Formula & Space group & System & Theory & Remark & Ionization potential [eV] & expt. \\
\hline
titanium(IV) oxide(010) & Pnma & 5.7 Å thin film & hybrid DFT (HSE06) & - & 8.93 & TiO2 (phase not stated): ionisation energy = 7.3 eV \\
CsMgCl3 & P63/mmc & (10-10) surface, 6.2 Å film & PBE0@PBE & - & 7.63 & - \\
CaGaAl2As(11-20) & P3m1 & 4.2 Å thin film & DFT (LDA) & - & 4.44 & - \\
FeNiB2 & P21/m & (010) surface, 7.5 Å film & DFT (r2SCAN) & doubtful & 5.31 & - \\
Al5PAs4(100) & Imm2 & 6.0 Å thin film & DFT (PBEsol) & - & 5.40 & - \\
YIn2GaN4(010) & Cm & 7.1 Å thin film & r²SCAN+D3(BJ) & - & 4.61 & - \\
Bi2Sb2Se3Te3 & Cm & sheet, 1 layer thick & DFT (PBEsol) & doubtful & 5.57 & - \\
MgCdZnTe3(11-20) & P3m1 & 6.8 Å thin film & WC & - & 5.47 & - \\
Pb4SnS3Te2(010) & I4mm & 12.5 Å thin film & DFT (PBE) & - & 3.97 & - \\
CuPt-ordered InGaP2(11-20) & - & 10.0 Å thin film & DFT (PBEsol) & - & 5.24 & - \\
gallium monophosphide(110) & - & 3.9 Å thin film & revPBE & - & 5.57 & ionisation energy = 6.01 eV ((110) face) \\
indium oxide bromide & Pmmn & sheet, 1 layer thick & rev-vdW-DF2 & - & 7.27 & - \\
HfZr2Se6 & R-3 & sheet, 1 layer thick & PBE0@PBE & - & 6.28 & - \\
cadmium dichloride & R-3m & sheet, 1 layer thick & DFT (LDA) & - & 8.15 & - \\
aluminum(III) oxide(11-20) & R-3 & 9.6 Å thin film & DFT (PBEsol) & - & 7.34 & - \\
Sn3S2Se4 & Cm & sheet, 1 layer thick & r²SCAN+rVV10 & doubtful & 6.28 & - \\
wurtzite cadmium(II) selenide(10-10) & - & 3.7 Å thin film & HSE06@PBE & - & 6.11 & CdSe (wurtzite, P63mc): ionisation energy = 6.5 eV \\
Bi3SbTe6 & - & sheet & PW91 & - & 5.37 & - \\
wurtzite cadmium(II) telluride(10-10) & - & 7.9 Å thin film & PBE0@PBE & - & 6.14 & CdTe (phase not stated): ionisation energy = 5.78 eV (photothreshold) \\
zirconium(IV) oxide & - & (001) film, approximately 8 Å thick & DFT (PBEsol) & - & 7.16 & - \\
In2PAs & P3m1 & (11-20) surface, 8.6 Å film & WC & - & 5.19 & - \\
Sn2GeSeTe2(11-20) & P3m1 & 4.3 Å thin film & WC & - & 4.74 & - \\
Ga3AsN2(010) & Cmc21 & 8.9 Å thin film & DFT (LDA) & - & 5.41 & - \\
copper indium ditelluride & P-4m2 & sheet, N = 3 layers & r²SCAN+D3(BJ) & - & 4.57 & - \\